[PET-OMat-S (machine-learned potential)] PtNiGeSi (space group Pm) (remark: without LO-TO splitting): highest-frequency Γ mode without LO–TO splitting = 363 1/cm
[PET-OMAD-S (machine-learned potential)] wurtzite ZnSe (space group P63mc), +1.2% biaxial strain in the (10-10) plane (remark: without LO-TO splitting): highest-frequency Γ mode without LO–TO splitting = 206 1/cm [expt.: unstrained ZnSe (zinc blende, F-43m): highest zone-centre phonon = 205 cm⁻¹ (powder, 300 K, Raman scattering)]
[DFT (LDA)] ordered InP0.5Sb0.5 (space group #156), +1.5% [0001] uniaxial strain, lateral dimensions fixed (remark: without LO-TO splitting): highest-frequency Γ mode without LO–TO splitting = 294 1/cm
[PET-OMAD-S (machine-learned potential)] HfNb3 (space group #187) (remark: without LO-TO splitting): highest-frequency Γ mode without LO–TO splitting = 216 1/cm